Simulation summary

When NdMnGeH in P4/nmm is calculated with DFT (r2SCAN) (remark: 4f moments left out), the site magnetic moment (max.) is 3.73 μ_B, the μ_0M_s is 0.00 T, the absolute value of the spin polarization at E_F is 0.0 % and the energetic preference for ferromagnetism over the lowest-lying alternative ordering is -226 meV per magnetic atom.
When potassium antimony hexafluoride (KSbF₆) in P3̄1c is calculated with DFT (r2SCAN), the D_calc is 3.07 g cm⁻³, the energy relative to competing phases is 16 meV/atom and the cohesive energy is 3.84 eV per atom. In the lab, KSbF6 (cubic, Ia-3) shows a density of 3.457 g/cm³.
When BeCN2 in I-4m2 is calculated with r2SCAN+rVV10, the D_calc is 2.17 g cm⁻³, the energy relative to competing phases is 73 meV/atom and the cohesive energy is 5.87 eV per atom.
When MgCs₂As₂ in Cmcm is calculated with HSEsol, the net spin moment is 0.00 μB/atom.
We ran BEEF-vdW on PtUAs in P6₃/mmc and found that its mean atomic volume is 21.1 Å^3/atom.
We ran r2SCAN+U on CrMnNi₂KF₁₂ in Pmm2 and found that its mean atomic volume is 13.6 Å^3/atom.
When KRbIBr in R3m is calculated with DFT-PBE, the calculated minimum direct band gap is 3.73 eV.
We ran DFT (r2SCAN) on Li3Cr2Os3O12 in R3 and found that its net spin moment is 0.15 μB/atom.
When PtGeI₆ in R3 is calculated with rev-vdW-DF2, the net spin moment is 0.00 μB/atom.
When NaLiBe2N2 in Aea2 is calculated with r2SCAN+rVV10, the K_0 is 70 GPa.
We ran r2SCAN+U on lanthanum vanadium trioxide (LaVO₃) in Pnma and found that its mean atomic volume is 12.2 Å^3/atom. As measured, LaVO3 (Pnma) has a volume of 12.08 Å³/atom (diffraction).
When Pd6ZnSi2 in P-62m is calculated with DFT (r2SCAN), the mean atomic volume is 14.4 Å^3/atom.
We ran r2SCAN+rVV10 on ferric iodate (Fe(IO₃)₃) in P6₃ and found that its formation enthalpy is -0.60 eV per atom.
We ran r2SCAN+rVV10 on potassium hexafluorophosphate (KPF₆) in R3̄ and found that its mean atomic volume is 12.4 Å^3/atom. In the lab, KPF6 (Pa-3) shows a volume of 14.32 Å³/atom (diffraction).
When Tc₂NiMgO₆ in R32 is calculated with r2SCAN+U, the site magnetic moment (max.) is 1.66 μ_B, the μ_0M_s is 0.00 T and the energetic preference for ferromagnetism over the lowest-lying alternative ordering is -163 meV per magnetic atom.
We ran DFT (r2SCAN) on CuMn₃Si₄ in R3 and found that its D_calc is 6.12 g cm⁻³, its energy relative to competing phases is 69 meV/atom, its cohesive energy is 4.22 eV per atom and its DOS at the Fermi level is 0.23 per eV per atom.
We ran DFT (r2SCAN) on MgGeO₄H₂ in Pm and found that its K_0 is 140 GPa.
We ran r2SCAN+rVV10 on SnMgSeBr₂ in Cmcm and found that its D_calc is 4.63 g cm⁻³, its energy relative to competing phases is 41 meV/atom and its cohesive energy is 3.37 eV per atom.
We ran DFT (r2SCAN) on ThNdGeP in I4₁md and found that its mean atomic volume is 26.9 Å^3/atom.
When ilmenite-type lithium metaarsenate is calculated with hybrid DFT (HSE06), the calculated minimum direct band gap is 6.12 eV.
When RbAg₃CdC₆N₆ in P312 is calculated with hybrid DFT (HSE06), the calculated VBM–CBM gap is 3.77 eV.
We ran DFT (r2SCAN) on ScAsS in P4/nmm and found that its calculated VBM–CBM gap is 0.00 eV.
We ran DFT (r2SCAN) on Be₃LaAs₃ in P3̄1m and found that its energy relative to competing phases is 27 meV/atom.
We ran DFT (r2SCAN) on RuTcMoSc in F4̄3m and found that its net spin moment is 0.00 μB/atom.